DFT results

PbGe3Te4 (space group R3m)
functional: HSE
calculated smallest valence-to-conduction band gap at the same k-point: 1.062 eV
median optical transition energy: 2.676 eV

MgHfN2 (space group P3m1), -1.5% biaxial strain in the (11-20) plane
functional: r²SCAN
average volume per atom: 12 Å3/atom

orthorhombic ordered VPdGe0.5Si0.5 (space group Pmc21)
functional: PET-OMat-S (machine-learned potential)
incompressibility: 144 GPa

rhombohedral Na3VTe4 (space group R3m), at 1.5 gigapascals
functional: GGA-PBEsol
volumetric change: -6.072 %

NiAuPd3Ga (space group P-6m2)
functional: PET-OMat-S (machine-learned potential)
C11: 228.0 GPa
C12: 150.9 GPa
C13: 85.94 GPa
C33: 281.0 GPa
C44: -1.41 GPa

rhombohedral In3Ga4Sb3As4 (space group R3m), at 4.5 gigapascals
functional: SevenNet-0 (machine-learned potential)
average volume per atom: 27 Å3/atom

4H-ZnS (space group P63mc)
functional: evGW@r2SCAN
onset energy of strong light absorption (abs. coeff. 10/μm): 5.221 eV
R(589 nm): 15.04 %
refractive index n (λ = 589 nm): 2.267
extinction coefficient at 589 nm: 0.000
refractive index n (λ = 193 nm): 3.135
extinction coefficient at 193 nm: 0.878
measured: ZnS (F-43m): refractive index = 2.1934 (polycrystal, at 10500 nm, 295 K)

tetragonal LiRhCo2C (space group P4/mmm)
functional: DFT-LDA
density of states within about 0.2 eV of the Fermi energy: 0.967 states/eV per atom
spin polarisation near the Fermi level: -71.28 %
highest spin moment of any atom: 0.845 μ_B

rhombohedral AlB4NP4 (space group R3m)
functional: GGA-PBEsol
density of states within about 0.2 eV of the Fermi energy: 0.194 states/eV per atom

orthorhombic RhCoPtAl (space group Pmmm), collinear up-up-down state
functional: r²SCAN
remark: doubtful: it relaxed to a cell whose proportions differ from the given one's by over 8%
density of states within about 0.4 eV of the Fermi energy: 0.608 states/eV per atom
spin polarisation near the Fermi level: -24.38 %
highest spin moment of any atom: 2.118 μ_B
energy relative to the state initialized with parallel spins: 19.20 meV per Co atom

tetragonal CaAl2Sb (space group P4/mmm), same cell size and shape as CaIn2Sb
functional: r2SCAN+SOC
density of states within about 0.2 eV of the Fermi energy: 0.444 states/eV per atom

WS2 (space group P-6m2)
functional: vdW-DF-cx
calculated band-gap energy: 1.2 eV
measured: WS2 (P-6m2): optical gap = 2.02 eV (film, 1 layer, photoluminescence band centre)

hexagonal IrNi3Si2 (space group P-6m2)
functional: r²SCAN
density of states within about 0.2 eV of the Fermi energy: 0.547 states/eV per atom

rhombohedral Li2TlAsI6 (space group R-3)
functional: GGA-PBEsol
elastic-constant Debye temperature TD: 128.6 K

trigonal SbAlAs2 (space group P3m1)
functional: rSCAN
formation energy: -0.1 eV per atom

trigonal AgCuIn2Bi4 (space group P3m1)
functional: r²SCAN
formation energy: 0.1 eV per atom